* Cd6S3SeTe2 [P3m1]: DFT-PBEsol theoretical gap between filled and empty levels 0.000 eV
* hexagonal TaSiC₂ [No. 186], (11-20) surface plane, t_film = 4.8 Å: DFT-PBE density of states within about 0.2 eV of the Fermi level 0.282 states/eV per atom
* Bi, (11-20) surface slab, around 12 angstroms thick, outermost bismuth swapped out for tin: DFT-PBE work function 3.95 eV
* tetragonal HfNi₂GaAs [No. 107]: MACE-MPA-0 (machine-learned potential) elastic constant C44 50.41 GPa
* Mo3S5Se [Cm], sheet, 1 layer: DFT (LDA) cleavage energy 0.35 J/m²
* tetragonal TiO₂ [No. 139], Cl_O defect (2-fold site), doped with 12.5% chlorine: DFT-r2SCAN theoretical widest gap near the Fermi level 1.707 eV, theoretical gap between filled and empty levels 0.000 eV [experimental value: undoped TiO2 (phase not stated): band gap 3.0 eV (298 K)]
* tetragonal CoAl₃ [No. 123], (110) surface plane, t_film = 9.7 Å: CHGNet 0.3.0 (machine-learned potential) surface energy 0.90 J/m²
* CdSnO3 [C2/m], (100) surface, 17.4 Å film: optB88-vdW theoretical smallest direct gap 0.585 eV [experimental value: bulk CdSnO3 (Pnma): band gap 3.0 eV (powder)]
* hexagonal MoVS₂Se₂ [No. 187]: PBE+D3(BJ) lattice constant a 3.215 Å, lattice constant c 12.02 Å
* LaMn2Si2 [I4/mmm]: DFT-PBE density of states within about 0.2 eV of the Fermi level 0.582 states/eV per atom, spin polarisation near the Fermi level -8.82 %, largest spin moment on one atom 1.849 μB [experimental value: ordered moment 2.74 μB (for Mn, 4.2 K, neutron powder diffraction)]
* c-Si, (001) surface plane, H-capped slab of thickness 8.2 Å: HSE06@PBE electron affinity 3.37 eV
* monoclinic GaTe, 2D form, 1 ML: PBE+D3(BJ) ionization potential 4.93 eV [experimental value: GaTe (C2/m): ionisation energy 4.95 eV]
* orthorhombic Fe₃CoB₂ [No. 42], (110) surface plane, t_film = 5.4 Å: DFT-r2SCAN density of states within about 0.2 eV of the Fermi level 0.564 states/eV per atom, spin polarisation near the Fermi level -39.64 %, largest spin moment on one atom 2.870 μB
* monoclinic InGaO₃ [No. 8]: DFT-PBEsol lattice constant a 12.20 Å, lattice constant b 3.179 Å, lattice constant c 6.433 Å, density 6.445 g/cm³, mean distance to the nearest neighbour 1.955 Å, β of the conventional cell 106.1 °
* rhombohedral In₂Ga₃As₄Sb [No. 160], (11-20) surface plane, t_film = 8.4 Å: DFT-r2SCAN electron affinity 3.82 eV
* tetragonal Hf₂SnSiO₈ [No. 119]: DFT-r2SCAN theoretical widest gap near the Fermi level 3.954 eV, theoretical gap between filled and empty levels 3.954 eV
* WSeTe [Imm2], sheet, 1 layer: r2SCAN+rVV10 electron affinity 3.70 eV
* chalcopyrite-type ZnGeP₂, (110) surface plane, t_film = 5.8 Å: r2SCAN+D3(BJ) ionization potential 5.64 eV
* monoclinic Y₃LuO₆ [No. 8]: DFT-PBEsol hole mass (harmonic mean over directions) 0.868 m_e, shear modulus (Hill average) 48.68 GPa, Young's modulus (Hill average) 132.1 GPa, highest zone-centre vibration of the computed cell 599.6 cm⁻¹, energy of mixing from Y2O3 and Lu2O3 in the P-3m1 structure 1.298 meV/atom, Poisson's ratio (Hill average) 0.357
* rhombohedral CdInAlO₄ [No. 160], neutral In_Cd defect, 28-atom supercell, referenced to the pure elements: PBE+D3(BJ) (remark: doubtful: it includes the strain energy of another functional's geometry) defect formation energy -0.58 eV
* rhombohedral Au₆AsPS₆ [No. 146]: DFT-r2SCAN (remark: doubtful: it includes the strain energy of another functional's geometry) energy of mixing from Au3PS3 and Au3AsS3 in the R3c structure 0.336 meV/atom
* rhombohedral CuAlAsI [No. 160], 2D form, 4L: PBE+D3(BJ) density of states within about 0.2 eV of the Fermi level 0.369 states/eV per atom
* orthorhombic Ba₅CdO₆ [No. 47]: DFT-PBEsol mean electron mass 0.44 electron masses
* monoclinic Mg₃CdO₄ [No. 12]: DFT-PBE volume 10.6 Å³ per atom
* monoclinic LuScTaNbO₈ [No. 3]: DFT-PBE (remark: doubtful) mean distance from Lu to its 6 nearest neighbours 2.230 Å
* orthorhombic NiCuZn₂ [No. 47], -2.4% (010) epitaxial strain, {001} in tetragonal indexing: DFT-r2SCAN density of states within about 0.4 eV of the Fermi level 0.362 states/eV per atom
* monoclinic WMoO₆ [No. 6], 2D form, 2L: rev-vdW-DF2 cleavage energy 0.32 J/m²
* Hf2Ti3NbN6 [C2/m]: DFT-r2SCAN lattice constant a 16.06 Å, lattice constant b 3.100 Å, lattice constant c 5.350 Å, β of the conventional cell 109.3 °
* trigonal Hf₃TaNb₂N₆ [No. 156], Ti_Hf defect (site 1 of 3), 1 of 12 replaced: MACE-MPA-0 (machine-learned potential) substitution energy 0.04 eV
* In3AlGaAs5 [Cm], (010) surface, 4.2 Å film: DFT-PBE ionization potential 5.23 eV
* tetragonal K₃NaCu₄Mo₄N₈ [No. 119]: PET-OMAD-S (machine-learned potential) highest zone-centre vibration of the computed cell 538.1 cm⁻¹
* tetragonal CaN₂ [No. 139], (100) surface plane, t_film = 10.6 Å: DFT-PBEsol density of states within about 0.2 eV of the Fermi level 0.445 states/eV per atom